Computed values

Formula, Symmetry, System, Functional, Remark, Result, experimental value
Na3Cd2SbO6, "C2/m, No. 12", -, HISS, -, band gap calculated with HISS 4.09 eV; calculated E_g^dir − E_g (HISS) 0.13 eV, -
CaScMg7Sn, P4/nmm, -, r²SCAN, -, elastic shear modulus 15 GPa; Young's modulus E 38 GPa, -
Ti2CS2, "P-3m1, No. 164", -, r²SCAN, -, elastic shear modulus 27 GPa; Young's modulus E 68 GPa, -
ZnAlAsSe, R3m, "(11-20) surface, slab: large", the study of adsorption in HSE06+D4 (starting from r²SCAN's structures), -, energy of adsorption of CO from the D4-corrected HSE06 hybrid functional -0.66 eV, -
sodium lanthanum cobalt oxide NaLaCo2O5, "P21/m, No. 11", spin-paired calculation, r²SCAN+U, -, volume 11.2 Å3/atom, -
ZrSiO (110), "Cmcm, No. 63", -, r²SCAN, -, surface energy σ 1.10 J m-2, -
Rb2ZnO2, Ibam, (110) surface, r²SCAN+rVV10, may be polar, surface energy σ 0.98 J m-2, -
rubidium gadolinium hafnium oxide RbGdHfO4, "P-421m, No. 113", -, r²SCAN, -, ΔH_f -3.32 eV atom⁻¹, -
CuH2S4, C2/m, (10-1) surface, r²SCAN+rVV10, -, surface energy σ 0.22 J m-2, -
Ni2GeSi, P21/m, "(011) surface, no spin", r²SCAN, -, work function 4.76 eV, -
AsSe2, "P21/c, No. 14", -, r²SCAN+rVV10, -, calculated offset of the lowest direct gap above the band gap E_g in a free-standing single layer 0.05 eV; monolayer ionization potential 5.22 eV; work function difference ΔΦ between the two faces of a free-standing layer 0.00 eV; calculated band gap increase from bulk to freestanding monolayer 0.48 eV; net magnetic moment per unit area of a freestanding monolayer 0 μB per nm², -
samarium molybdenum nitride SmMoN3, "R3c, No. 161", (10-14)-oriented surface, r²SCAN, may be polar, surface energy σ 2.17 J m-2, -
Cu3Mg16O19, R-3, -, r²SCAN+U, -, maximum local moment m_max 0.69 μB; net magnetization 0.00 T; energy change from FM to the most stable non-FM ordering -1 meV per magnetic atom, -
copper antimonide Cu11Sb3, "Amm2, No. 38", -, r²SCAN, -, bulk modulus B 119 GPa, -
tungsten carbide WC, "P63/mmc, No. 194", spin-paired calculation, r²SCAN, -, theoretical density 15.90 g cm⁻³; cohesive energy per atom 7.73 eV atom⁻¹; D(E_F) 0.217 per eV per atom, "WC (P-6m2): density = 15.6 g/cm³ (ceramic, hot-pressed); WC (hexagonal, P-6m2): cohesive energy = 8.31 eV per atom (atomization energy from thermochemical data at 298 K)"
LaMn2Ge2, I4/mmm, -, r²SCAN, -, mean E_vac for a set of vacancies 1.61 eV, -
Na4W11Si18, I4/mmm, -, r²SCAN+rVV10, -, volume 15.6 Å3/atom, -
sodium indium telluride NaInTe2, "I4/mcm, No. 140", -, "the study of doping limits (r²SCAN+rVV10, against HSE06's band edges)", -, p-type doping limit above the VBM -0.11 eV; n-type Fermi-level limit below E_C 0.16 eV, -
zirconium copper carbide Zr32CuC31, "Pm-3m, No. 221", spin-paired calculation, r²SCAN, -, volume 13.2 Å3/atom, -
ZnSeO4, Pnma, (011) surface, r²SCAN+rVV10, -, ionization potential (semilocal DFT) 8.64 eV; electron affinity (semilocal DFT) 5.57 eV, -
Nb4BS4 (310), "I4/mcm, No. 140", -, r²SCAN, -, work function 5.66 eV, -
Mg4Rh3Pt9, Pm-3m, -, r²SCAN, -, net spin moment 0.00 μB per atom, -
BaSiF6, "R-3m, No. 166", -, r²SCAN+rVV10, -, volume 12.8 Å3/atom, volume = 13.08 Å³/atom (diffraction)
cesium tin telluride Cs2SnTe3, "C2/m, No. 12", -, HSE06+D3, -, calculated electronic band gap 1.55 eV, -